crystal  space group  theory  remark  result  expt.
HfB2O5  P1  HSE06  -  calculated least direct gap 6.43 eV; calculated band gap with spin-orbit coupling 6.34 eV  -
orthorhombic SnSi$_{2}$N$_{2}$  Cmc2$_{1}$  HSE06  -  calculated least direct gap 2.13 eV  -
orthorhombic Li$_{2}$CdZnGa$_{6}$As$_{8}$  Pmm2  HSE06  -  calculated least direct gap 0.90 eV  -
MgCN2  R-3m  r2SCAN+rVV10  -  calculated least direct gap 5.17 eV  -
tetragonal SrPbMgMoO$_{6}$  I$\bar{4}$  r2SCAN  -  calculated least direct gap 2.53 eV  -
alpha-GeSe  Pnma  HSE06+D3  -  calculated least direct gap 1.41 eV; density 5.42 g/cm³; energy above competing phases -42 meV/atom  smallest direct gap 1.15 eV (single crystal, room-temperature absorption), density 5.52 g/cm³ (orthorhombic)
rhombohedral perovskite HgTiO$_{3}$  R3c  r2SCANh  -  calculated least direct gap 2.65 eV; density 8.63 g/cm³; energy above competing phases 68 meV/atom  -
orthorhombic InI$_{3}$  Fddd  HSE06  -  calculated least direct gap 2.48 eV  -
tetragonal BeH$_{2}$  P4$_{1}$2$_{1}$2  HSE06  -  calculated least direct gap 6.45 eV; density 0.78 g/cm³; energy above competing phases 5 meV/atom  BeH2 (amorphous): density 0.65 g/cm³ (298 K)
NbNOF6  I213  HSE06  -  calculated least direct gap 5.47 eV  -
monoclinic GdB$_{3}$O$_{6}$  Cc  HSE06  -  calculated least direct gap 6.52 eV  -
tetragonal BiVTeO$_{6}$  P$\bar{4}$2$_{1}$m  r2SCAN  -  calculated least direct gap 2.79 eV  -
rhombohedral ordered Mg$_{0.5}$Zn$_{0.5}$Te  R3m  r2SCAN+rVV10  -  calculated least direct gap 1.88 eV  -
zinc-blende CoSe  -  HSE06  -  calculated least direct gap 2.80 eV  -
NdClF2  #166  HSE06  4f levels left out  calculated least direct gap 7.18 eV  -
tetragonal YAg$_{2}$Zn$_{2}$(AsO$_{4}$)$_{3}$  I4$_{1}$/acd  HSE06  -  calculated least direct gap 2.96 eV  -
BC20BrF14  P-1  HSE06  -  calculated least direct gap 2.72 eV  -
monoclinic VOF$_{4}$  P2$_{1}$/m  r2SCAN  -  calculated least direct gap 1.08 eV  -
monoclinic Na$_{3}$Ca$_{4}$(N$_{3}$)$_{3}$F$_{8}$  C2/m  r2SCANh  -  calculated least direct gap 5.61 eV; density 2.49 g/cm³; energy above competing phases 46 meV/atom  -
rhombohedral CoO(OH)  R3m  r2SCAN  -  calculated least direct gap 1.85 eV  -
β-HfMo2O8  C2/c  HSE06  -  calculated least direct gap 4.55 eV; calculated band gap with spin-orbit coupling 4.44 eV; density 5.79 g/cm³; energy above competing phases 44 meV/atom  -
Gd2Si2O7  C2/m  HSE06  -  calculated least direct gap 6.39 eV  -
RuAsSe  P-1  r2SCAN+rVV10  -  calculated least direct gap 1.27 eV  -
ScNb3O6  P-62m  HSE06  -  calculated least direct gap 2.04 eV; calculated band gap with spin-orbit coupling 1.47 eV; density 5.88 g/cm³; energy above competing phases 15 meV/atom  -
ZrOS  P213  HSE06  -  calculated least direct gap 4.24 eV  -
zinc-blende CdSe  F-43m  HSE06  -  calculated least direct gap 1.48 eV  band gap 1.7 eV (zincblende, 300 K)
MgAl2O4 spinel  Fd-3m  HSE06  -  calculated least direct gap 7.22 eV; density 3.59 g/cm³; energy above competing phases -47 meV/atom  density 3.6 g/cm³ (spinel, 296 K)
spinel GeSi$_{2}$N$_{4}$  -  PBEsol  -  calculated least direct gap 3.18 eV; calculated band gap with spin-orbit coupling 3.13 eV  -
trigonal CdGe$_{2}$As$_{2}$Cl$_{2}$  P$\bar{3}$m1  r2SCANh  -  calculated least direct gap 1.89 eV; density 4.37 g/cm³; energy above competing phases 22 meV/atom  -
monoclinic BaTaNbO$_{6}$  P2/m  r2SCANh  -  calculated least direct gap 4.53 eV; calculated band gap with spin-orbit coupling 3.93 eV; density 6.79 g/cm³; energy above competing phases 1 meV/atom  -
Mo8BS16Br3  R32  HSE06  -  calculated least direct gap 2.13 eV  -
tetragonal In$_{3}$Ga$_{3}$As$_{2}$P$_{4}$  I$\bar{4}$2d  HSE06  -  calculated least direct gap 1.54 eV  -